{"compound": "trigonal CaZn2P2", "space_group": "P-3m1", "system": "under biaxial strain of +3% in the (0001) plane", "method": "PBEsol", "unit cell dimension a [Å]": 4.106, "cell length c [Å]": 6.619, "density [g/cm3]": 4.000, "mean NN distance [Å]": 2.559, "shortest bond length from Zn to its first coordination sphere [Å]": 2.466, "first-shell Zn bond distance (max.) [Å]": 2.482, "measured": "unstrained CaZn2P2 (trigonal P-3m1 Zintl phase): a = 4.038, c = 6.836 Å (powder X-ray diffraction refinement)"}
{"compound": "trigonal ordered ZnS0.5Se0.5", "space_group": "P3m1", "system": "under biaxial strain of +0.5% in the (0001) plane", "method": "r2SCAN", "unit cell dimension a [Å]": 3.920, "cell length c [Å]": 6.394, "density [g/cm3]": 4.718, "mean NN distance [Å]": 2.368, "shortest bond length from Se to its first coordination sphere [Å]": 2.429, "first-shell Se bond distance (max.) [Å]": 2.457}
{"compound": "hexagonal LaYO3", "space_group": "P-6m2", "method": "r2SCAN", "unit cell dimension a [Å]": 6.158, "cell length c [Å]": 3.149, "density [g/cm3]": 4.428, "mean NN distance [Å]": 2.338, "average distance between Y and its 6 nearest neighbours [Å]": 2.313}
{"compound": "tetragonal Zr2Ni2AlSb", "space_group": "I-42d", "method": "HSE06", "unit cell dimension a [Å]": 6.002, "cell length c [Å]": 12.01, "density [g/cm3]": 6.887, "mean NN distance [Å]": 2.564}
{"compound": "triclinic La3AuS6", "space_group": "P-1", "system": "under biaxial strain of -2.4% in the (001) plane", "method": "HSE06", "unit cell dimension a [Å]": 4.454, "lattice parameter b [Å]": 6.684, "cell length c [Å]": 8.787, "density [g/cm3]": 5.254, "mean NN distance [Å]": 2.590, "shortest bond length from S to its first coordination sphere [Å]": 2.351}
{"compound": "Ag3AsSe4", "space_group": "P-43m", "method": "r2SCAN", "unit cell dimension a [Å]": 5.938, "density [g/cm3]": 5.666, "mean NN distance [Å]": 2.485, "shortest bond length from As to its first coordination sphere [Å]": 2.394, "first-shell As bond distance (max.) [Å]": 2.394}
{"compound": "Pb6CdSTe6", "space_group": "R3m", "method": "HSE06", "unit cell dimension a [Å]": 4.508, "cell length c [Å]": 77.19, "density [g/cm3]": 7.897, "mean NN distance [Å]": 3.157}
{"compound": "orthorhombic PF3", "space_group": "Ama2", "system": "at 1 GPa", "method": "r2SCAN+D3(BJ)", "remark": "doubtful", "unit cell dimension a [Å]": 7.622, "lattice parameter b [Å]": 7.922, "cell length c [Å]": 4.107, "relative volume change [%]": -10.08}
{"compound": "monoclinic BaMgCu2", "space_group": "C2/m", "method": "r2SCAN", "unit cell dimension a [Å]": 7.861, "lattice parameter b [Å]": 4.541, "cell length c [Å]": 6.143, "density [g/cm3]": 4.826, "mean NN distance [Å]": 2.763, "average distance between Mg and its 6 nearest neighbours [Å]": 2.643}
{"compound": "trigonal ordered Sr0.5Ca0.5AuGa", "space_group": "P-3m1", "system": "under uniaxial strain of +0.75% in the [1-100] direction", "method": "r2SCAN", "unit cell dimension a [Å]": 4.597, "cell length c [Å]": 7.651, "density [g/cm3]": 7.879, "mean NN distance [Å]": 2.850, "shortest bond length from Au to its first coordination sphere [Å]": 2.642, "first-shell Au bond distance (max.) [Å]": 2.659}
{"compound": "trigonal NaCaLaF6", "space_group": "P3", "method": "r2SCAN", "unit cell dimension a [Å]": 6.056, "cell length c [Å]": 3.758, "density [g/cm3]": 4.396, "mean NN distance [Å]": 2.336, "shortest bond length from Na to its first coordination sphere [Å]": 2.310, "first-shell Na bond distance (max.) [Å]": 2.343}
{"compound": "orthorhombic Sc2ZrN", "space_group": "Immm", "method": "PBEsol", "unit cell dimension a [Å]": 3.226, "lattice parameter b [Å]": 4.450, "cell length c [Å]": 9.882, "density [g/cm3]": 4.569, "mean NN distance [Å]": 2.214}